PbSc2S4 (space group R-3m)
functional: rVV10
heat of formation: -1.6 eV atom⁻¹

SrGaSb (space group P3m1)
functional: DFT-PBEsol
modulus of rigidity (Hill average): 20.25 GPa
VRH-averaged elastic modulus E: 52.09 GPa
C11: 75.14 GPa
C12: 26.77 GPa
C13: 30.31 GPa
C33: 47.70 GPa

orthorhombic Sr₂OI₂ (space group Ibam, #72)
functional: DFT (r2SCAN)
remark: without LO-TO splitting
ω_max(Γ): 451 cm-1

monoclinic Al₂Ag₂SO₃ (space group Pc, #7)
functional: DFT-PBEsol
longitudinal sound velocity vl (polycrystalline): 4.795 km/s
polycrystalline shear wave velocity: 2.092 km/s
θD from elastic constants: 289.8 K

rhombohedral Al₄Pt (space group R-3m, #166)
functional: LAK
D(E) averaged from about 0.2 eV below to about 0.2 eV above EF: 0.351 states/eV per atom

tetragonal Zn₅CdS₆ (space group P-4m2, #115)
functional: DD-r2SCANH
theoretical smallest direct gap: 3.559 eV

orthorhombic GaCuSiO₄ (space group Imma, #74), in the CuInSiO₄ lattice
functional: DFT (r2SCAN)
remark: doubtful: the gap is so narrow that the bands may be crossed or inverted
theoretical smallest direct gap: 0.077 eV

trigonal Mg₂SiO₄ (space group P-3m1, #164), (0001) plane strained biaxially by +3%
functional: DFT (r2SCAN)
remark: without LO-TO splitting
ω_max(Γ): 974 cm-1
experiment: unstrained Mg2SiO4 (spinel, Fd-3m): highest zone-centre phonon = 837 cm⁻¹ (powder, micro-Raman)

hexagonal ScRbO₂ (space group P6₃/mmc, #194), at 1.5 GPa
functional: evGW0@PBEsol
theoretical smallest direct gap: 6.301 eV

HP1-SiS₂, under uniaxial strain of +2.4% in the [010] direction
functional: r2SCAN+D3(BJ)
average volume per atom: 23 Å^3/atom
experiment: unstrained SiS2 (I-42d): volume = 21.34 Å³/atom (diffraction)

monoclinic ZnSr₂O₂Br₂ (space group C2/m, #12), (100) plane strained biaxially by +0.5%
functional: DFT (r2SCAN)
average volume per atom: 22 Å^3/atom

SrAg2PbCl6 (space group R-3)
functional: r2SCAN+rVV10
theoretical energy gap: 3.7 eV

orthorhombic HgCdPd₂Y₂Ge₄ (space group C222, #21)
functional: DFT (r2SCAN)
mean nearest-neighbour (NN) distance of mercury for a coordination number of 8: 2.802 Å

orthorhombic SnSi₅C₆ (space group Pmm2, #25)
functional: PET-OMAD-S (machine-learned potential)
modulus of rigidity (Hill average): 147.8 GPa
VRH-averaged elastic modulus E: 354.5 GPa
VRH Poisson's ratio: 0.199
empirical Vickers hardness estimate: 22.32 GPa
longitudinal sound velocity vl (polycrystalline): 9.782 km/s
polycrystalline shear wave velocity: 5.995 km/s

tetragonal VCdAg₂Te₄ (space group I-42m, #121), uniaxial strain ∥ [001]: -1.5%, transverse dimensions constant
functional: SevenNet-0 (machine-learned potential)
strain-induced change in total energy: 1.091 meV/atom
uniaxial stress σ (positive in tension): -0.720 GPa

trigonal Al₃CuTi (space group P3m1, #156)
functional: PET-MAD-S 1.6 (machine-learned potential)
lowest zone-center optical phonon frequency (negative if imaginary): 148.3 cm-1